Relaxed structures from a DFT study of Bi on Mo's site in MoS2 (R3m)

They can include metastable forms and reference structures, such as a clean host or a free molecule. Learned potentials proposed many of the starting structures, and made any amorphous part.

A periodic cell (BiMo15S32, charge +1, net moment 2 μB), relaxed in HSE06 with forces of up to 0.11 eV/Å left:
48
Lattice="6.3508 -3.6667 -6.1949 0 7.3333 -6.1949 6.3508 3.6667 6.1949" pbc="T T T"
S 6.354 -1.525 -7.78
S 4.757 1.005 -7.758
S 7.951 1.005 -7.759
S 3.241 3.619 -7.76
S 9.467 3.619 -7.761
S 1.792 6.263 -7.764
S 10.918 6.264 -7.766
S 4.826 6.401 -7.761
S 7.882 6.401 -7.761
S 6.354 3.681 -7.749
Bi 6.354 -3.632 -6.198
Mo 4.737 -0.762 -6.198
Mo 7.972 -0.762 -6.198
Mo 3.189 1.842 -6.196
Mo 9.519 1.842 -6.197
Mo 6.355 1.873 -6.199
Mo 1.692 4.477 -6.2
Mo 11.017 4.476 -6.202
Mo 4.788 4.579 -6.2
Mo 7.922 4.579 -6.2
Mo 3.308 7.283 -6.198
Mo 6.354 7.329 -6.196
Mo 9.401 7.283 -6.199
S 6.355 3.682 -4.651
S 6.355 -1.522 -4.619
S 4.759 1.006 -4.635
S 7.95 1.007 -4.636
S 3.243 3.62 -4.635
S 9.467 3.62 -4.636
S 1.793 6.262 -4.634
S 10.916 6.261 -4.635
S 4.827 6.397 -4.632
S 7.884 6.398 -4.633
S 3.166 1.835 -1.515
S 6.354 1.837 -1.537
S 9.541 1.835 -1.516
S 4.769 4.573 -1.536
S 7.939 4.573 -1.535
S 6.355 7.316 -1.518
Mo 4.772 2.749 0.001
Mo 7.937 2.749 0.001
Mo 6.354 5.484 0.001
S 3.163 1.833 1.512
S 6.355 1.834 1.539
S 9.545 1.833 1.511
S 4.767 4.574 1.539
S 7.941 4.574 1.539
S 6.354 7.325 1.508

A periodic cell (BiMo15S32, charge -1), relaxed in HSE06 with forces of up to 0.17 eV/Å left:
48
Lattice="6.3508 -3.6667 -6.1949 0 7.3333 -6.1949 6.3508 3.6667 6.1949" pbc="T T T"
S 6.366 -1.562 -7.754
S 4.772 1 -7.758
S 7.958 1.002 -7.758
S 3.247 3.635 -7.754
S 9.484 3.636 -7.754
S 6.365 3.681 -7.753
S 1.83 6.284 -7.766
S 10.901 6.284 -7.77
S 4.842 6.409 -7.751
S 7.89 6.41 -7.752
Mo 4.744 -0.775 -6.197
Mo 7.985 -0.774 -6.197
Mo 3.211 1.853 -6.195
Mo 6.366 1.875 -6.2
Mo 9.52 1.854 -6.195
Mo 1.691 4.491 -6.195
Mo 11.041 4.491 -6.196
Mo 4.806 4.581 -6.2
Mo 7.926 4.582 -6.201
Bi 0.011 7.313 -6.194
Mo 3.318 7.303 -6.196
Mo 6.366 7.33 -6.196
Mo 9.414 7.305 -6.197
S 6.367 -1.557 -4.642
S 4.777 1.002 -4.635
S 7.955 1.004 -4.635
S 3.254 3.636 -4.638
S 9.478 3.636 -4.639
S 6.366 3.682 -4.649
S 1.834 6.286 -4.625
S 10.896 6.284 -4.623
S 4.844 6.405 -4.642
S 7.89 6.406 -4.643
S 3.187 1.838 -1.51
S 6.365 1.847 -1.526
S 9.542 1.84 -1.512
S 4.776 4.59 -1.529
S 7.955 4.591 -1.529
S 6.365 7.334 -1.513
Mo 4.775 2.761 0.005
Mo 7.954 2.762 0.004
Mo 6.365 5.495 0.006
S 3.181 1.835 1.511
S 6.365 1.843 1.534
S 9.548 1.836 1.51
S 4.772 4.591 1.539
S 7.959 4.591 1.539
S 6.365 7.34 1.513

A periodic cell (BiMo15S32, charge -2, net moment 1 μB), relaxed in HSE06 with forces of up to 0.17 eV/Å left:
48
Lattice="6.3508 -3.6667 -6.1949 0 7.3333 -6.1949 6.3508 3.6667 6.1949" pbc="T T T"
S 6.365 -1.561 -7.8
S 4.775 0.989 -7.761
S 7.953 0.99 -7.761
S 3.241 3.642 -7.757
S 9.487 3.643 -7.756
S 6.364 3.681 -7.761
S 1.834 6.287 -7.805
S 10.894 6.285 -7.808
S 4.832 6.409 -7.753
S 7.898 6.409 -7.752
Mo 4.741 -0.791 -6.205
Mo 7.987 -0.79 -6.205
Mo 3.211 1.853 -6.205
Mo 6.365 1.875 -6.207
Mo 9.518 1.853 -6.204
Mo 1.683 4.499 -6.202
Mo 11.046 4.499 -6.202
Mo 4.806 4.58 -6.205
Mo 7.924 4.58 -6.205
Bi 0.009 7.32 -6.196
Mo 3.308 7.314 -6.202
Mo 9.421 7.315 -6.202
S 6.364 3.68 -4.653
S 4.835 6.406 -4.651
S 7.896 6.407 -4.65
S 6.366 -1.548 -4.605
S 4.777 0.992 -4.648
S 7.952 0.993 -4.648
S 3.246 3.639 -4.649
S 9.483 3.639 -4.649
S 1.842 6.283 -4.593
S 10.887 6.281 -4.59
S 3.186 1.838 -1.52
S 6.364 1.844 -1.535
S 9.541 1.838 -1.521
S 4.774 4.592 -1.538
S 7.954 4.593 -1.539
S 6.364 7.342 -1.52
Mo 6.365 -0.004 -0.007
Mo 4.776 2.762 -0.005
Mo 7.952 2.762 -0.005
Mo 6.364 5.499 -0.004
S 3.179 1.837 1.502
S 6.364 1.843 1.526
S 9.548 1.838 1.501
S 4.771 4.593 1.53
S 7.958 4.593 1.529
S 6.365 7.347 1.503

A periodic cell (BiMo15S32, charge -3), relaxed in HSE06 with forces of up to 0.12 eV/Å left:
48
Lattice="6.3508 -3.6667 -6.1949 0 7.3333 -6.1949 6.3508 3.6667 6.1949" pbc="T T T"
S 6.365 -1.575 -7.825
S 4.781 0.975 -7.751
S 7.949 0.976 -7.751
S 6.365 3.681 -7.76
S 1.828 6.294 -7.827
S 10.903 6.295 -7.826
S 3.235 3.652 -7.747
S 9.495 3.654 -7.746
S 4.821 6.411 -7.742
S 7.911 6.41 -7.741
Mo 4.742 -0.807 -6.197
Mo 7.989 -0.808 -6.197
Mo 3.211 1.851 -6.203
Mo 6.365 1.876 -6.204
Mo 9.519 1.852 -6.203
Mo 1.675 4.508 -6.194
Mo 11.057 4.508 -6.193
Mo 4.808 4.579 -6.2
Mo 7.924 4.579 -6.199
Bi 0.015 7.32 -6.161
Mo 3.297 7.323 -6.193
Mo 6.366 7.328 -6.198
Mo 9.434 7.323 -6.192
S 7.951 0.984 -4.65
S 4.78 0.984 -4.65
S 3.243 3.642 -4.649
S 9.489 3.642 -4.648
S 6.365 3.678 -4.645
S 4.83 6.407 -4.648
S 7.902 6.407 -4.647
S 6.366 -1.533 -4.549
S 1.859 6.274 -4.537
S 10.873 6.274 -4.536
S 3.183 1.836 -1.516
S 6.365 1.84 -1.531
S 9.546 1.836 -1.516
S 4.774 4.593 -1.537
S 7.955 4.593 -1.537
S 6.365 7.35 -1.514
Mo 4.777 2.762 -0.003
Mo 7.953 2.762 -0.002
Mo 6.365 5.502 -0.002
S 3.18 1.838 1.507
S 6.365 1.842 1.528
S 9.55 1.839 1.507
S 4.772 4.593 1.531
S 7.959 4.594 1.531
S 6.366 7.349 1.508

A periodic cell (BiMo15S32, charge -1, net moment 2 μB), relaxed in HSE06 with forces of up to 0.16 eV/Å left:
48
Lattice="6.3508 -3.6667 -6.1949 0 7.3333 -6.1949 6.3508 3.6667 6.1949" pbc="T T T"
S 6.353 -1.544 -7.793
S 4.762 0.989 -7.755
S 7.946 0.987 -7.755
S 3.244 3.626 -7.759
S 9.463 3.626 -7.758
S 6.353 3.679 -7.754
S 1.806 6.255 -7.803
S 10.902 6.257 -7.802
S 4.812 6.405 -7.751
S 7.894 6.403 -7.753
Bi 6.357 -3.652 -6.184
Mo 4.738 -0.79 -6.198
Mo 7.975 -0.794 -6.198
Mo 3.196 1.843 -6.199
Mo 9.512 1.843 -6.2
Mo 6.355 1.871 -6.201
Mo 1.704 4.49 -6.198
Mo 11.005 4.489 -6.198
Mo 4.791 4.575 -6.2
Mo 7.917 4.575 -6.2
Mo 3.293 7.317 -6.198
Mo 6.355 7.319 -6.198
Mo 9.411 7.311 -6.198
S 6.354 -1.53 -4.598
S 4.762 0.993 -4.642
S 7.947 0.991 -4.643
S 3.248 3.622 -4.638
S 9.46 3.622 -4.638
S 6.354 3.678 -4.649
S 1.82 6.249 -4.583
S 10.887 6.25 -4.583
S 4.816 6.402 -4.643
S 7.891 6.401 -4.641
S 3.175 1.833 -1.522
S 6.355 1.835 -1.528
S 9.536 1.831 -1.521
S 4.768 4.586 -1.536
S 7.941 4.585 -1.536
S 6.354 7.344 -1.509
Mo 4.764 2.756 -0.002
Mo 7.947 2.756 -0.002
Mo 6.355 5.493 0
S 3.172 1.832 1.513
S 6.355 1.834 1.525
S 9.54 1.83 1.511
S 4.765 4.585 1.535
S 7.944 4.585 1.535
S 6.354 7.35 1.501

A periodic cell (BiMo15S32, net moment 3 μB), relaxed in HSE06 with forces of up to 0.10 eV/Å left:
48
Lattice="6.3508 -3.6667 -6.1949 0 7.3333 -6.1949 6.3508 3.6667 6.1949" pbc="T T T"
S 6.354 -1.53 -7.809
S 4.76 0.996 -7.753
S 7.948 0.997 -7.754
S 3.232 3.629 -7.755
S 9.476 3.63 -7.756
S 6.354 3.683 -7.753
S 1.805 6.266 -7.804
S 10.904 6.268 -7.804
S 4.818 6.401 -7.755
S 7.891 6.401 -7.754
Bi 6.355 -3.655 -6.179
Mo 4.744 -0.779 -6.199
Mo 7.965 -0.779 -6.2
Mo 3.187 1.843 -6.2
Mo 9.522 1.843 -6.2
Mo 6.354 1.877 -6.201
Mo 1.678 4.487 -6.199
Mo 11.031 4.487 -6.199
Mo 4.789 4.578 -6.2
Mo 7.92 4.578 -6.2
Mo 3.294 7.289 -6.198
Mo 6.354 7.33 -6.197
Mo 9.415 7.289 -6.198
S 6.355 -1.512 -4.582
S 4.76 1 -4.645
S 7.949 1 -4.645
S 3.235 3.625 -4.641
S 9.474 3.625 -4.642
S 6.354 3.682 -4.648
S 1.818 6.257 -4.581
S 10.891 6.257 -4.581
S 4.821 6.399 -4.638
S 7.888 6.399 -4.638
S 3.163 1.833 -1.518
S 6.354 1.835 -1.537
S 9.545 1.833 -1.517
S 4.769 4.575 -1.539
S 7.94 4.575 -1.538
S 6.354 7.322 -1.519
Mo 4.769 2.749 -0.002
Mo 7.94 2.749 -0.002
Mo 6.354 5.485 -0.001
S 3.16 1.833 1.508
S 6.354 1.835 1.535
S 9.549 1.832 1.508
S 4.766 4.575 1.536
S 7.942 4.575 1.536
S 6.354 7.327 1.508

A periodic cell (BiMo15S32, net moment 1 μB), relaxed in HSE06 with forces of up to 0.16 eV/Å left:
48
Lattice="6.3508 -3.6667 -6.1949 0 7.3333 -6.1949 6.3508 3.6667 6.1949" pbc="T T T"
S 6.357 -1.558 -7.761
S 4.763 0.997 -7.759
S 7.951 0.988 -7.761
S 3.235 3.624 -7.76
S 9.464 3.619 -7.76
S 6.349 3.679 -7.753
S 1.781 6.277 -7.756
S 10.898 6.261 -7.77
S 7.882 6.398 -7.766
S 4.811 6.412 -7.748
Bi 6.354 -3.649 -6.183
Mo 4.757 -0.769 -6.197
Mo 7.986 -0.793 -6.199
Mo 3.202 1.845 -6.199
Mo 9.51 1.84 -6.2
Mo 6.358 1.87 -6.203
Mo 1.701 4.497 -6.197
Mo 11.006 4.482 -6.199
Mo 4.786 4.58 -6.203
Mo 7.915 4.578 -6.203
Mo 3.279 7.322 -6.198
Mo 6.363 7.317 -6.199
Mo 9.389 7.281 -6.197
S 6.35 3.68 -4.654
S 4.814 6.409 -4.651
S 6.358 -1.546 -4.629
S 4.765 1.002 -4.638
S 7.95 0.991 -4.641
S 3.24 3.623 -4.638
S 9.46 3.617 -4.641
S 1.79 6.274 -4.631
S 10.888 6.254 -4.615
S 7.879 6.394 -4.631
S 3.188 1.841 -1.526
S 6.36 1.839 -1.526
S 9.553 1.824 -1.511
S 4.773 4.585 -1.536
S 7.946 4.577 -1.531
S 6.349 7.333 -1.509
Mo 7.957 2.747 0.001
Mo 4.767 2.758 -0.001
Mo 6.361 5.492 0.001
S 3.184 1.84 1.519
S 6.359 1.836 1.524
S 9.554 1.825 1.511
S 4.769 4.585 1.535
S 7.949 4.579 1.533
S 6.349 7.337 1.504

A periodic cell (BiMo15S32, charge +1, net moment 2 μB), relaxed in DD-RSH-CAM with forces of up to 0.12 eV/Å left:
48
Lattice="6.3508 -3.6667 -6.1949 0 7.3333 -6.1949 6.3508 3.6667 6.1949" pbc="T T T"
S 6.354 -1.519 -7.782
S 4.757 1.006 -7.758
S 7.951 1.006 -7.758
S 3.24 3.618 -7.76
S 9.468 3.619 -7.761
S 1.791 6.261 -7.766
S 10.918 6.262 -7.767
S 4.825 6.401 -7.761
S 7.883 6.401 -7.761
S 6.354 3.682 -7.747
Bi 6.354 -3.63 -6.198
Mo 4.735 -0.762 -6.198
Mo 7.973 -0.762 -6.198
Mo 3.189 1.843 -6.196
Mo 9.52 1.842 -6.197
Mo 6.355 1.872 -6.199
Mo 1.688 4.474 -6.2
Mo 11.021 4.474 -6.202
Mo 4.786 4.579 -6.2
Mo 7.923 4.579 -6.2
Mo 3.306 7.284 -6.198
Mo 6.354 7.33 -6.196
Mo 9.403 7.284 -6.199
S 6.355 3.683 -4.652
S 6.355 -1.516 -4.616
S 4.759 1.007 -4.635
S 7.951 1.008 -4.636
S 3.242 3.62 -4.635
S 9.468 3.62 -4.636
S 1.792 6.26 -4.632
S 10.916 6.259 -4.633
S 4.826 6.398 -4.632
S 7.884 6.398 -4.633
S 3.166 1.835 -1.516
S 6.354 1.837 -1.537
S 9.541 1.836 -1.517
S 4.769 4.572 -1.536
S 7.939 4.572 -1.535
S 6.355 7.313 -1.52
Mo 4.772 2.748 0.001
Mo 7.937 2.749 0.001
Mo 6.354 5.483 0.001
S 3.164 1.834 1.513
S 6.355 1.834 1.539
S 9.545 1.833 1.512
S 4.767 4.573 1.539
S 7.941 4.573 1.539
S 6.354 7.321 1.508

A periodic cell (BiMo15S32, charge -1), relaxed in DD-RSH-CAM with forces of up to 0.18 eV/Å left:
48
Lattice="6.3508 -3.6667 -6.1949 0 7.3333 -6.1949 6.3508 3.6667 6.1949" pbc="T T T"
S 6.366 -1.559 -7.756
S 4.773 1.001 -7.758
S 7.958 1.002 -7.758
S 3.247 3.635 -7.754
S 9.484 3.635 -7.754
S 6.365 3.681 -7.752
S 1.832 6.282 -7.768
S 10.9 6.281 -7.772
S 4.842 6.409 -7.751
S 7.89 6.41 -7.751
Mo 4.744 -0.775 -6.197
Mo 7.986 -0.774 -6.197
Mo 3.211 1.853 -6.195
Mo 6.366 1.875 -6.2
Mo 9.52 1.854 -6.195
Mo 1.692 4.49 -6.195
Mo 11.04 4.491 -6.196
Mo 4.806 4.582 -6.2
Mo 7.926 4.582 -6.201
Bi 0.011 7.315 -6.194
Mo 3.318 7.303 -6.196
Mo 6.366 7.33 -6.196
Mo 9.413 7.305 -6.197
S 6.367 -1.554 -4.64
S 4.777 1.003 -4.635
S 7.955 1.004 -4.635
S 3.254 3.635 -4.638
S 9.477 3.636 -4.638
S 6.366 3.683 -4.65
S 1.836 6.284 -4.623
S 10.894 6.282 -4.621
S 4.843 6.405 -4.642
S 7.89 6.406 -4.643
S 3.187 1.838 -1.51
S 6.365 1.847 -1.525
S 9.541 1.839 -1.511
S 4.776 4.59 -1.529
S 7.955 4.591 -1.53
S 6.365 7.334 -1.512
Mo 4.775 2.762 0.005
Mo 7.955 2.763 0.004
Mo 6.366 5.495 0.005
S 3.181 1.835 1.51
S 6.365 1.844 1.533
S 9.547 1.836 1.509
S 4.772 4.591 1.539
S 7.959 4.591 1.539
S 6.365 7.34 1.512

A periodic cell (BiMo15S32, charge -2, net moment 1 μB), relaxed in DD-RSH-CAM with forces of up to 0.18 eV/Å left:
48
Lattice="6.3508 -3.6667 -6.1949 0 7.3333 -6.1949 6.3508 3.6667 6.1949" pbc="T T T"
S 6.365 -1.557 -7.803
S 4.776 0.99 -7.761
S 7.953 0.991 -7.761
S 3.242 3.642 -7.757
S 9.486 3.643 -7.756
S 6.364 3.681 -7.761
S 1.837 6.284 -7.807
S 10.891 6.283 -7.81
S 4.833 6.409 -7.753
S 7.897 6.409 -7.752
Mo 4.742 -0.79 -6.205
Mo 7.986 -0.789 -6.205
Mo 3.211 1.853 -6.204
Mo 6.365 1.875 -6.207
Mo 9.518 1.853 -6.204
Mo 1.685 4.499 -6.202
Mo 11.044 4.499 -6.202
Mo 4.806 4.58 -6.205
Mo 7.923 4.58 -6.205
Bi 0.009 7.321 -6.196
Mo 3.309 7.312 -6.202
Mo 9.42 7.314 -6.202
S 6.364 3.68 -4.653
S 4.835 6.406 -4.65
S 6.366 -1.544 -4.603
S 4.778 0.992 -4.648
S 7.952 0.994 -4.648
S 3.247 3.638 -4.649
S 9.482 3.639 -4.648
S 1.845 6.28 -4.591
S 10.884 6.279 -4.588
S 7.895 6.407 -4.65
S 3.185 1.838 -1.519
S 6.364 1.843 -1.534
S 9.542 1.838 -1.52
S 4.774 4.592 -1.539
S 7.954 4.593 -1.539
S 6.364 7.343 -1.519
Mo 6.365 -0.004 -0.007
Mo 4.776 2.762 -0.005
Mo 7.953 2.763 -0.006
Mo 6.365 5.499 -0.005
S 3.179 1.836 1.5
S 6.364 1.843 1.525
S 9.548 1.837 1.5
S 4.771 4.593 1.529
S 7.958 4.593 1.529
S 6.365 7.347 1.501

A periodic cell (BiMo15S32, charge -3), relaxed in DD-RSH-CAM with forces of up to 0.12 eV/Å left:
48
Lattice="6.3508 -3.6667 -6.1949 0 7.3333 -6.1949 6.3508 3.6667 6.1949" pbc="T T T"
S 6.365 -1.571 -7.826
S 4.782 0.977 -7.752
S 7.948 0.977 -7.752
S 6.365 3.682 -7.761
S 1.831 6.292 -7.83
S 10.9 6.293 -7.829
S 3.236 3.652 -7.747
S 9.494 3.654 -7.746
S 4.822 6.41 -7.742
S 7.91 6.41 -7.741
Mo 4.744 -0.805 -6.197
Mo 7.986 -0.806 -6.197
Mo 3.212 1.851 -6.203
Mo 6.366 1.877 -6.204
Mo 9.519 1.852 -6.203
Mo 1.677 4.508 -6.195
Mo 11.055 4.509 -6.194
Mo 4.809 4.578 -6.2
Mo 7.923 4.578 -6.199
Bi 0.015 7.319 -6.16
Mo 3.298 7.319 -6.193
Mo 6.366 7.327 -6.197
Mo 9.433 7.319 -6.192
S 4.781 0.985 -4.649
S 7.95 0.986 -4.65
S 3.244 3.641 -4.649
S 9.488 3.641 -4.648
S 6.365 3.679 -4.645
S 4.831 6.407 -4.648
S 7.901 6.407 -4.647
S 6.366 -1.528 -4.548
S 1.863 6.271 -4.534
S 10.869 6.272 -4.533
S 3.181 1.835 -1.514
S 6.365 1.839 -1.531
S 9.548 1.835 -1.514
S 4.774 4.593 -1.537
S 7.955 4.593 -1.538
S 6.365 7.352 -1.513
Mo 4.776 2.762 -0.003
Mo 7.954 2.762 -0.003
Mo 6.365 5.502 -0.003
S 3.179 1.837 1.505
S 6.365 1.842 1.527
S 9.551 1.838 1.505
S 4.772 4.593 1.53
S 7.959 4.594 1.531
S 6.366 7.351 1.506

A periodic cell (BiMo15S32, charge -1, net moment 2 μB), relaxed in DD-RSH-CAM with forces of up to 0.15 eV/Å left:
48
Lattice="6.3508 -3.6667 -6.1949 0 7.3333 -6.1949 6.3508 3.6667 6.1949" pbc="T T T"
S 6.353 -1.539 -7.794
S 4.762 0.991 -7.754
S 7.946 0.989 -7.755
S 3.244 3.626 -7.759
S 9.463 3.626 -7.758
S 6.353 3.68 -7.753
S 1.807 6.253 -7.804
S 10.9 6.254 -7.804
S 4.812 6.404 -7.751
S 7.894 6.403 -7.753
Bi 6.357 -3.653 -6.184
Mo 4.737 -0.788 -6.198
Mo 7.976 -0.791 -6.198
Mo 3.196 1.844 -6.199
Mo 9.512 1.844 -6.2
Mo 6.355 1.872 -6.201
Mo 1.704 4.488 -6.198
Mo 11.005 4.487 -6.198
Mo 4.79 4.575 -6.2
Mo 7.918 4.576 -6.2
Mo 3.293 7.315 -6.198
Mo 6.355 7.319 -6.198
Mo 9.411 7.31 -6.198
S 6.354 -1.525 -4.597
S 4.763 0.995 -4.642
S 7.947 0.993 -4.643
S 3.248 3.622 -4.638
S 9.46 3.622 -4.638
S 6.354 3.68 -4.649
S 1.821 6.247 -4.581
S 10.886 6.247 -4.582
S 4.816 6.402 -4.643
S 7.891 6.401 -4.64
S 3.174 1.832 -1.522
S 6.354 1.834 -1.528
S 9.537 1.831 -1.52
S 4.767 4.585 -1.536
S 7.941 4.585 -1.535
S 6.354 7.343 -1.509
Mo 4.763 2.756 -0.002
Mo 7.947 2.755 -0.002
Mo 6.355 5.493 0
S 3.171 1.831 1.512
S 6.355 1.833 1.524
S 9.54 1.83 1.51
S 4.765 4.585 1.534
S 7.945 4.584 1.534
S 6.354 7.349 1.5

A periodic cell (BiMo15S32, net moment 3 μB), relaxed in DD-RSH-CAM with forces of up to 0.11 eV/Å left:
48
Lattice="6.3508 -3.6667 -6.1949 0 7.3333 -6.1949 6.3508 3.6667 6.1949" pbc="T T T"
S 6.354 -1.525 -7.81
S 4.76 0.998 -7.753
S 7.948 0.999 -7.753
S 3.232 3.629 -7.756
S 9.476 3.63 -7.756
S 6.354 3.684 -7.752
S 1.806 6.264 -7.806
S 10.903 6.265 -7.806
S 4.818 6.401 -7.755
S 7.891 6.401 -7.754
Bi 6.355 -3.655 -6.179
Mo 4.744 -0.778 -6.199
Mo 7.965 -0.778 -6.2
Mo 3.187 1.844 -6.2
Mo 9.522 1.844 -6.2
Mo 6.355 1.877 -6.201
Mo 1.676 4.484 -6.199
Mo 11.033 4.485 -6.199
Mo 4.788 4.578 -6.199
Mo 7.921 4.578 -6.199
Mo 3.294 7.288 -6.198
Mo 6.354 7.331 -6.197
Mo 9.416 7.288 -6.198
S 6.355 -1.507 -4.581
S 4.76 1.001 -4.645
S 7.949 1.002 -4.646
S 3.235 3.625 -4.641
S 9.474 3.625 -4.641
S 6.354 3.683 -4.649
S 1.819 6.255 -4.579
S 10.89 6.255 -4.579
S 4.821 6.399 -4.637
S 7.888 6.399 -4.637
S 3.162 1.833 -1.518
S 6.354 1.835 -1.537
S 9.545 1.833 -1.518
S 4.768 4.574 -1.539
S 7.94 4.574 -1.538
S 6.354 7.32 -1.52
Mo 4.769 2.749 -0.002
Mo 7.94 2.749 -0.002
Mo 6.354 5.484 -0.001
S 3.159 1.833 1.508
S 6.354 1.835 1.535
S 9.549 1.833 1.508
S 4.766 4.574 1.535
S 7.942 4.574 1.536
S 6.354 7.325 1.508

A periodic cell (BiMo15S32, net moment 1 μB), relaxed in DD-RSH-CAM with forces of up to 0.16 eV/Å left:
48
Lattice="6.3508 -3.6667 -6.1949 0 7.3333 -6.1949 6.3508 3.6667 6.1949" pbc="T T T"
S 6.358 -1.553 -7.761
S 4.763 0.998 -7.758
S 7.95 0.99 -7.761
S 3.235 3.624 -7.76
S 9.464 3.618 -7.76
S 6.349 3.681 -7.751
S 1.779 6.275 -7.755
S 10.9 6.258 -7.769
S 7.884 6.399 -7.766
S 4.811 6.412 -7.748
Bi 6.352 -3.645 -6.183
Mo 4.755 -0.769 -6.197
Mo 7.987 -0.79 -6.198
Mo 3.203 1.845 -6.199
Mo 9.509 1.84 -6.2
Mo 6.358 1.871 -6.203
Mo 1.7 4.493 -6.198
Mo 11.007 4.48 -6.199
Mo 4.784 4.581 -6.203
Mo 7.917 4.579 -6.203
Mo 3.279 7.323 -6.197
Mo 6.364 7.315 -6.199
Mo 9.39 7.283 -6.197
S 6.35 3.681 -4.656
S 4.813 6.409 -4.651
S 6.359 -1.541 -4.628
S 4.765 1.002 -4.638
S 7.95 0.993 -4.64
S 3.24 3.622 -4.638
S 9.46 3.617 -4.641
S 1.787 6.272 -4.631
S 10.89 6.252 -4.616
S 7.881 6.394 -4.631
S 3.187 1.84 -1.526
S 6.359 1.838 -1.525
S 9.554 1.825 -1.512
S 4.771 4.584 -1.536
S 7.946 4.576 -1.53
S 6.349 7.331 -1.509
Mo 7.957 2.745 0.001
Mo 4.767 2.758 -0.001
Mo 6.36 5.49 0
S 3.184 1.84 1.519
S 6.358 1.835 1.523
S 9.554 1.826 1.512
S 4.768 4.584 1.534
S 7.949 4.578 1.532
S 6.349 7.334 1.503
